RPBE run on chalcopyrite CuInSe2 (I-42d) finished: calculated E_gap = 0.00 eV; vs expt.: band gap = 1.05 eV (chalcopyrite)
PBEsol+D3 run on Cs2AgSbCl6 (#123), P4/mmm order with 67% unlike pairs finished: calculated E_gap = 0.00 eV
WC run on scheelite-type YVO4 (I41/a) finished: calculated E_gap = 2.74 eV; vs expt.: YVO4 (I41/amd): band gap = 3.8 eV
GW (G0W0 from PBEsol) run on Mg3ZnO4 (Pm-3m), +0.75% shear strain between [001] and [110] finished: calculated E_gap = 4.49 eV
DFT-PBEsol run on PbZrO3 (lead zirconium oxide) (#38), +0.8% biaxial strain in the (010) plane finished: calculated E_gap = 2.60 eV
SCAN run on RhCu intermetallic (#187), -2% biaxial strain in the (0001) plane finished: calculated E_gap = 0.00 eV
DFT-PBEsol run on YSc2N3 (yttrium scandium nitride) (#71), +0.5% uniaxial strain along [100] finished: calculated E_gap = 0.00 eV
DFT-r2SCAN run on SnGe2Te3 (#8) finished: calculated E_gap = 0.47 eV
r2SCANh run on In2GaAlSb4 (indium gallium aluminum antimonide) (#160) finished: calculated E_gap = 0.30 eV
DFT-PBEsol run on NaSb (sodium antimonide) (#123), +2% biaxial strain in the (001) plane, other dimensions held finished: calculated E_gap = 0.00 eV; vs expt.: unstrained NaSb (P21/c): band gap = 0.82 eV
r2SCANh run on GaS (R-3m), +2.4% biaxial strain in the (0001) plane finished: calculated E_gap = 1.78 eV; vs expt.: GaS (3-layer polytype, R-3m): band gap = 2.55 eV (film, room-temperature photoluminescence)
LAK run on ordered Zr0.25Ti0.75Si2 (#38), +0.8% uniaxial strain along [010] finished: calculated E_gap = 0.00 eV
GW (G0W0 from PBE) run on Ta2O5 (Cmmm) finished: calculated E_gap = 3.35 eV; vs expt.: Ta2O5 (phase not stated): band gap = 4.2 eV (300 K)
DFT-PBEsol run on AlPSe4 (#23) finished: calculated E_gap = 1.19 eV
revTPSS run on body-centered cubic Ir finished: calculated E_gap = 0.00 eV; vs expt.: Ir (phase not stated): band gap = 0 eV (metallic, no gap)
DFT-PBEsol run on hexagonal K3Bi (#194), on the lattice of K3Sb finished: calculated E_gap = 0.15 eV
HSE06@PBE run on GaAlB2N4 (#8), -3% biaxial strain in the (100) plane, other dimensions held finished: calculated E_gap = 5.55 eV
rev-vdW-DF2 run on ZnS (P63mc), started as P63mc (form 1) finished: calculated E_gap = 2.14 eV; vs expt.: ZnS (phase not stated): band gap = 3.8 eV (n-type)
PBE0 run on Ba4Zr3TiO12 (barium zirconium titanium oxide) (#123) finished: calculated E_gap = 4.05 eV
DFT-HSE06 run on IrP2 (iridium phosphide) (#14) finished: calculated E_gap = 1.20 eV; vs expt.: optical gap = 1.0 eV (arsenopyrite, powder, 295 K, approximate, diffuse reflectance)
DFT (LDA) run on Pb2ZrTiO6 (Amm2), -2% uniaxial strain along [010] finished: calculated E_gap = 2.09 eV
GW (G0W0 from PBE) run on A-type La2O3, +1.6% biaxial strain in the (0001) plane finished: calculated E_gap = 4.97 eV; vs expt.: unstrained La2O3 (P-3m1): band gap = 6.0 eV (approximate)
DFT-PBEsol run on La4Y2O9 (lanthanum yttrium oxide) (#12), -1.5% biaxial strain in the (001) plane finished: calculated E_gap = 3.66 eV
DFT-HSE06 run on HfSSe (#156), +3% shear strain between [1-100] and [11-20] finished: calculated E_gap = 1.23 eV
PBE0@PBE run on K4SrSe2F2 (P4/mmm), +2.4% uniaxial strain along [001], other dimensions held finished: calculated E_gap = 2.88 eV
DFT-PBE run on PbSiO3 (#221), -0.8% biaxial strain in the (111) plane finished: calculated E_gap = 1.35 eV
DFT-PBEsol run on BaSrTi2O6 (barium strontium titanium oxide) (#225), +1% uniaxial strain along [110] finished: calculated E_gap = 1.75 eV; vs expt.: Ba0.5Sr0.5TiO3 (alloy, Pm-3m): optical gap = 3.96 eV (film)
DFT-r2SCAN run on TaNb2P3 (tantalum niobium phosphide) (#10) finished: calculated E_gap = 0.00 eV
r2SCAN+D4 run on ordered Mg0.5Zn0.5Cu3 (#123), -0.8% biaxial strain in the (110) plane finished: calculated E_gap = 0.00 eV
PBE+D3(BJ) run on TaNbSSe3 (#156), -1.5% biaxial strain in the (0001) plane finished: calculated E_gap = 0.00 eV
DFT-HSE06 run on InSbSeTe2, 2D slab, on the lattice of BiSbSeTe2 finished: calculated E_gap = 1.11 eV
PBE0@PBE run on ordered WSe0.5Te1.5 (#156), P3m1 order with 7% unlike pairs finished: calculated E_gap = 1.77 eV